- orthorhombic SnHgCu2S2Te2 [#42], In incorporated on the Hg sublattice, 1 of 4 replaced: BEEF-vdW density of states within about 0.4 eV of the Fermi level 0.200 states/eV per atom
- tetragonal VTaSi2AsP [#99]: GGA-PBEsol density of states within about 0.4 eV of the Fermi level 0.270 states/eV per atom, energy of mixing from TaVSi2As2 and TaVSi2P2 in the P4mm structure 28.31 meV/atom
- cubic Ir7Mo [#225], neutral Ir vacancy (next to 10 Ir and 2 Mo), 32-atom supercell: SCAN density of states within about 0.4 eV of the Fermi level 0.756 states/eV per atom
- tetragonal In4ZrSc5 [#123]: TASK density of states within about 0.4 eV of the Fermi level 0.698 states/eV per atom
- orthorhombic PdRh5Y6 [#65]: HSE density of states within about 0.4 eV of the Fermi level 0.410 states/eV per atom
- D03 Fe3Ge: rev-vdW-DF2 density of states within about 0.4 eV of the Fermi level 0.929 states/eV per atom, spin polarisation near the Fermi level -9.94 %, largest spin moment on one atom 2.550 μB [experiment: Fe3Ge (Pm-3m): ordered moment 2.2 μB (for Fe, by magnetisation measurements)]
- cubic AgPdSrBa [#216], neutral Ag vacancy, 32-atom supercell: r²SCAN density of states within about 0.4 eV of the Fermi level 0.541 states/eV per atom
- InAl5 [P2/m]: HSE (remark: doubtful) density of states within about 0.4 eV of the Fermi level 0.317 states/eV per atom